Within BEEF-vdW, FeGe2 (I4/mcm) (remark: doubtful: the average over energy may be far from the value at the Fermi level itself, and can even change the other way) is found to have a density of states within about 0.2 eV of the Fermi level of 0.468 states/eV per atom. Within PET-OMAD-S (machine-learned potential), Ba1 Bi1 P1 Ru2 (I4mm) is found to have a bulk modulus of 66 GPa. P4 Tb3 Zr1 (Cmmm) was studied in PET-OMat-S (machine-learned potential), where its formation energy equals -1.58 eV/atom. Within PET-OMat-S+D3(BJ) (machine-learned potential), F8 Na3 Ta1 (C2/c) is found to have a volume of 12.5 Å³/atom. As measured, it has a volume of 12.28 Å³/atom (153 K, diffraction). Within LDA, CuAu-type LiBi is found to have a formation energy of -0.42 eV/atom. Ag1 In2 Mn1 Te4 (I-42m) ((001) biaxial strain, ε = -1.5%) was studied in HSE06, where its density of states within about 0.2 eV of the Fermi level equals 0.305 states/eV per atom, its spin polarisation near the Fermi level equals -67.11 % and its largest spin moment on one atom equals 4.376 μB. Within vdW-DF, Pm1 Po1 (Fm-3m) is found to have a density of states within about 0.2 eV of the Fermi level of 0.691 states/eV per atom and a mean Fermi velocity of 7.031 10⁵ m/s. Ag2 Ba1 Ge1 S3 Se1 (P2_1) was studied in r2SCAN, where its formation energy equals -0.92 eV/atom.